S1 Se7 V1 Zr3 (#156), lattice parameters set to HfZr3SSe7 values | PBE+D3(BJ) | density of states within about 0.4 eV of the Fermi energy 0.341 states/eV per atom | spin polarisation of the electronic states near the Fermi level 55.98 % | largest local spin magnetic moment μ_spin 1.310 Bohr magnetons
Nb3 S4 Se4 W1, 2D slab | GFN1-xTB (tight binding) | density of states within about 0.2 eV of the Fermi energy 0.837 states/eV per atom
rhombohedral chromium(III) chloride (#148), uniaxially strained by -2.25% along [11-20] | r²SCAN+rVV10 | mean atomic volume 22 Å3/atom; vs expt.: unstrained CrCl3 (P3212): volume = 22.60 Å³/atom (diffraction)
B2 Fe1 Ni1 (#119), +3.6% equibiaxial strain in (100) | SCAN | density of states within about 0.2 eV of the Fermi energy 0.450 states/eV per atom | spin polarisation of the electronic states near the Fermi level 13.27 % | largest local spin magnetic moment μ_spin 1.977 Bohr magnetons
ordered W0.5Mo0.5STe, 2D slab, biaxial strain ε∥ = +2.4% | r2SCAN | ionization potential (IP) 5.3 eV
ordered CrW0.5Mo0.5N2 (#156), +0.8% equibiaxial strain in (0001) | PET-OMAD-S (machine-learned potential) | mean atomic volume 9 Å3/atom
Sc3V3Tl2C2 (P-4m2), -0.5% biaxial strain in the (110) plane | LDA | density of states within about 0.2 eV of the Fermi energy 0.618 states/eV per atom | spin polarisation of the electronic states near the Fermi level -14.27 % | largest local spin magnetic moment μ_spin 1.138 Bohr magnetons
Ni1 Pd1 (#187) | PBE | net magnetization 0.5 Bohr magnetons per atom
cubic hafnium oxide | PBEsol | polycrystalline shear modulus in the Voigt-Reuss-Hill approximation 120.7 GPa | polycrystalline Young's modulus (Hill) 315.4 GPa | stiffness matrix element C11 596.0 GPa | stiffness matrix element C12 110.5 GPa | stiffness matrix element C44 72.47 GPa; vs expt.: HfO2 (P21/c): shear modulus = 109.2 GPa (powder, sonic resonance at room temperature); HfO2 (monoclinic, P21/c): Young's modulus = 240 GPa (298 K)
B2Al4N3Sb3 (P3m1) | rVV10 | mean atomic volume 17 Å3/atom
Al2 Ge1 O7 Si1 (#8) | HSE06 | calculated bandgap energy 5.7 eV
ordered InGa0.5Al1.5PN2 (#1), +2.4% equibiaxial strain in (001) | PBE | electron effective mass 0.14 m_0